DFT results

According to HSE, SrCaI4 (space group P2/m) has a calculated minimum vertical gap between the valence and conduction bands of 4.52 eV, a calculated band gap including spin-orbit coupling of 4.20 eV and a calculated lowest direct bandgap including spin-orbit interaction of 4.22 eV. At the HSE level, FrAcF4 (space group #123) shows a calculated minimum vertical gap between the valence and conduction bands of 7.51 eV, a calculated band gap including spin-orbit coupling of 7.09 eV and a calculated lowest direct bandgap including spin-orbit interaction of 7.21 eV. At the r²SCAN level, Li2BiS3 (space group P-1) shows a calculated minimum vertical gap between the valence and conduction bands of 1.71 eV and a calculated band gap including spin-orbit coupling of 1.34 eV. According to HSE, LiGd2RhO6 (space group #14) has a calculated minimum vertical gap between the valence and conduction bands of 1.26 eV. At the HSE level, Rb2KOBr (space group #123) shows a calculated minimum vertical gap between the valence and conduction bands of 1.76 eV and a calculated band gap including spin-orbit coupling of 1.76 eV. At the HSE level, Ca3Mn2Cu2As4 (space group #164) shows a calculated minimum vertical gap between the valence and conduction bands of 1.53 eV. According to HSE, RbLiLaBr5 (space group #15) has a calculated minimum vertical gap between the valence and conduction bands of 5.36 eV, a calculated band gap including spin-orbit coupling of 5.24 eV and a calculated lowest direct bandgap including spin-orbit interaction of 5.24 eV. At the HSE level, FeAl2SnO6 (space group #1) shows a calculated minimum vertical gap between the valence and conduction bands of 2.04 eV and a calculated band gap including spin-orbit coupling of 2.04 eV. According to HSE, orthorhombic cesium sulfate has a calculated minimum vertical gap between the valence and conduction bands of 7.04 eV and a calculated band gap including spin-orbit coupling of 7.02 eV. At the HSE level, Pa3UN7 (space group #63) shows a calculated minimum vertical gap between the valence and conduction bands of 2.39 eV, a calculated band gap including spin-orbit coupling of 2.32 eV and a calculated lowest direct bandgap including spin-orbit interaction of 2.33 eV. According to HSE, ordered Ba0.5Ca0.5Se (space group #129) has a calculated minimum vertical gap between the valence and conduction bands of 2.69 eV, a calculated band gap including spin-orbit coupling of 2.55 eV and a calculated lowest direct bandgap including spin-orbit interaction of 2.55 eV. At the HSE level, lanthanum scandate (space group #140) shows a calculated minimum vertical gap between the valence and conduction bands of 4.69 eV and a calculated band gap including spin-orbit coupling of 4.68 eV. Experimentally, LaScO3 (Pnma) has a band gap of 6.0 eV (onset of optical conductivity). At the HSE level, AcBiPa2O8 (space group #47) shows a calculated minimum vertical gap between the valence and conduction bands of 3.38 eV, a calculated band gap including spin-orbit coupling of 3.13 eV and a calculated lowest direct bandgap including spin-orbit interaction of 3.31 eV. At the HSE level, Ce2PuO6 (space group #164) shows a calculated minimum vertical gap between the valence and conduction bands of 2.68 eV. According to r²SCAN+rVV10, (C4H4N2)(C4H4O4) (space group P-1) has a calculated minimum vertical gap between the valence and conduction bands of 3.23 eV. According to HSE, MgScAlO4 (space group #160) has a calculated minimum vertical gap between the valence and conduction bands of 6.11 eV and a calculated band gap including spin-orbit coupling of 6.11 eV. According to HSE, BaCuCm2O5 (space group #127) has a calculated minimum vertical gap between the valence and conduction bands of 3.52 eV and a calculated band gap including spin-orbit coupling of 3.08 eV. At the r²SCAN+rVV10 level, ordered TlI0.8Br0.2 (space group #71) shows a calculated minimum vertical gap between the valence and conduction bands of 2.22 eV and a calculated band gap including spin-orbit coupling of 1.89 eV. According to HSE, Li4ZrRuO6 (space group #5) has a calculated minimum vertical gap between the valence and conduction bands of 1.78 eV. At the r²SCAN level, RbLa2NbO6 (space group #12) shows a calculated minimum vertical gap between the valence and conduction bands of 4.24 eV. At the HSE level, CsAcF4 (space group P4/mmm) shows a calculated minimum vertical gap between the valence and conduction bands of 8.22 eV, a calculated band gap including spin-orbit coupling of 7.97 eV and a calculated lowest direct bandgap including spin-orbit interaction of 7.98 eV. According to HSE, NH4I (space group P4/nmm) has a calculated minimum vertical gap between the valence and conduction bands of 4.70 eV, a calculated band gap including spin-orbit coupling of 4.56 eV and a calculated lowest direct bandgap including spin-orbit interaction of 4.56 eV. At the HSE level, SrVHTeO6 (space group #14) shows a calculated minimum vertical gap between the valence and conduction bands of 4.70 eV, a calculated band gap including spin-orbit coupling of 4.65 eV and a calculated lowest direct bandgap including spin-orbit interaction of 4.67 eV. At the HSE level, CaCuScTeSe2 (space group Cmcm) shows a calculated minimum vertical gap between the valence and conduction bands of 1.07 eV, a calculated band gap including spin-orbit coupling of 0.94 eV and a calculated lowest direct bandgap including spin-orbit interaction of 0.97 eV.